Calculated properties

When rock-salt burnt lime is calculated with r2SCAN+rVV10, the density ρ is 3.41 g/cm3, the energy above the convex hull of competing phases is -976 meV atom⁻¹ and the cohesive energy of the solid is 5.81 eV per atom. Measurements on it find a density of 3.4 g/cm³ (lime, cubic) and a cohesive energy of 1061 kJ/mol, or 5.498 eV per atom (atomization energy of the solid, per formula unit).

We ran optB86b-vdW on GaAlPSe (R3m) and found that its density ρ is 3.77 g/cm3.

We ran r2SCAN+rVV10 on the (10-12) surface of Zr2AlN (P63/mmc) and found that its E<sub>vac</sub> − E<sub>F</sub> is 3.5 eV.

We ran DFT-r2SCAN on Cu<sub>5</sub>Ac (Cmcm) and found that its formation energy per atom is -0.1 eV per atom.

We ran DFT-r2SCAN on o-phosphoric anhydride and found that its mean atomic volume is 13 Å^3/atom. As measured, it has a volume of 12.45 Å³/atom (diffraction).

We ran DFT-r2SCAN on a neutral V<sub>Ag</sub> center in AgLi<sub>3</sub>O<sub>2</sub> (Ibam) (at the Ag-rich extreme) and found that its E<sub>f</sub> is 0.0 eV.

We ran r2SCAN+rVV10 on PbGe<sub>2</sub>O<sub>6</sub> (P-31m) and found that its mean atomic volume is 11 Å^3/atom.

When the (010) surface of CoFePr<sub>2</sub>Si<sub>6</sub> (Cm) (treated as non-magnetic) is calculated with DFT-r2SCAN, the E<sub>vac</sub> − E<sub>F</sub> is 4.0 eV.

When S in Al40Ga6B2N48 at −1.5% strain is calculated with our DFT code (r2SCAN, Freysoldt), the (+/−) level depth is 0.282 eV and the U (correlation energy) is 0.287 eV.

We ran DFT-r2SCAN on PtOsSi (Pnma) and found that its mean atomic volume is 15 Å^3/atom.

When the (001) surface of Zr2Ga3Sn (Pmma) is calculated with DFT-r2SCAN, the surface formation energy is 0.7 J m⁻².

We ran DFT-r2SCAN on Al<sub>3</sub>Li<sub>7</sub>O<sub>8</sub> (P-1) and found that its mean atomic volume is 9 Å^3/atom.

We ran DFT-HSE06 on Zn<sub>3</sub>Te<sub>2</sub>Se (P3m1) and found that its computed minimum direct energy gap is 1.61 eV.

We ran DFT-r2SCAN on tritantalum pentanitride (Cmcm) and found that its density ρ is 9.95 g/cm3, its energy above the convex hull of competing phases is -114 meV atom⁻¹ and its cohesive energy of the solid is 7.25 eV per atom. Measurements on Ta3N5 (Cmcm) find a density of 9.85 g/cm³.

When a crystal of GaAs grown at anion share 0.45 and a temperature of 750 °C, with beryllium doping of 10^18.85 per cm³ is calculated with VASP (PBEsol), the log10 of the free hole concentration p in cm⁻³ is 18.85, the base-10 logarithm of the compensating charge per cubic centimeter is 12.97, the decimal logarithm of the solubility in atoms per cubic centimetre is 20.59 and the supersaturation Δμ is -0.767 eV.

When Ru: the Ru(0001) surface with 2 Cl and 1 Cu added, and 1 Ru removed, structure 28303e is calculated with DFT-r2SCAN, the energy relative to the starting structure is -0.32 eV.